Computed values

| Formula | Symmetry | System | Method | Remark | Result | lab value |
|---|---|---|---|---|---|---|
| chalcopyrite MgSiN2 | I-42d, #122 | - | HSE06@PBE | - | calculated band gap 4.76 eV | MgSiN2 (Pna21): band gap 5.6 eV (X-ray emission and absorption) |
| GaAs (110) | - | 16.1 Å slab | PBEsol | - | calculated band gap 0.83 eV | bulk GaAs (sphalerite, F-43m): band gap 1.42 eV (298 K) |
| Ni | - | - | PBEsol | - | density of states within about 0.2 eV of the Fermi level 1.708 states/eV per atom; mean Fermi velocity 2.819 10⁵ m/s; spin polarisation near the Fermi level -79.49 %; largest spin moment on one atom 0.704 μB | ordered moment 0.6 μB (fcc, for Ni, 0 K, neutron diffraction) |
| HfZrN2 (11-20) | P-6m2, #187 | 7.9 Å slab | PBEsol | - | work function 3.81 eV | - |
| Mo2AsP (010) | Pmc21, #26 | 6.4 Å slab | PBE | - | work function 3.44 eV | - |
| La2Si2O7 | P21/m, #11 | Bi on the Si site (Bi(Si)) (site 2 of 2), 25% Bi substitution | r2SCAN | - | lattice constant a 5.193 Å; lattice constant b 8.905 Å; lattice constant c 7.599 Å; mean distance from the doped site to its 4 nearest neighbours 2.094 Å; change in volume per atom 3.542 % | - |
| K6SO5 | P31m | - | HSE06@PBE | - | calculated band gap 3.34 eV | - |
| YNbO4 | P2/c, #13 | - | PBE0@PBE | - | calculated band gap 6.11 eV | YNbO4 (C2/c): band gap 4.4 eV (transmittance) |
| ZnSiN2 | P3m1 | neutral Si vacancy, 36-atom cell | PBEsol | doubtful: the moment doesn't fit the electron count, so bands are partly filled on this k-mesh | net spin moment of the cell 1.281 μB; largest spin moment on one atom 0.132 μB | - |
| B6PN5 | P31m, #157 | neutral vacant B site (Va(B)) (next to 3 N), calculated in a cell of 36 atoms | r²SCAN+rVV10 | - | net spin moment of the cell 1 μB; largest spin moment on one atom 0.202 μB | - |
| InP | - | slab model of the (110) surface, roughly 8 angstroms thick | RPBE | - | calculated band gap 1.41 eV | - |
| GaAl2BN4 | Fmm2 | - | HSE06@PBE | - | calculated widest gap near the Fermi level 4.078 eV; calculated gap between filled and empty levels 4.078 eV | - |
| L12 AgPt3 | Pm-3m, #221 | - | PBEsol | - | bulk modulus 241 GPa | - |
| TiS2 | P-3m1 | sheet, 2 layers | PBE+D3(BJ) | - | mean distance to the nearest neighbour 2.411 Å; height between the outermost atoms 8.463 Å; mean spacing of the layers 5.591 Å | - |
| scheelite-type ThGeO4 (001) | - | 8.6 Å slab | PBEsol | - | electron affinity 3.02 eV | - |
| α-PbF2 | - | Ga on the Pb site (Ga(Pb)), site fraction 1/8 | MACE-MPA-0 (machine-learned potential) | - | substitution energy 0.91 eV | - |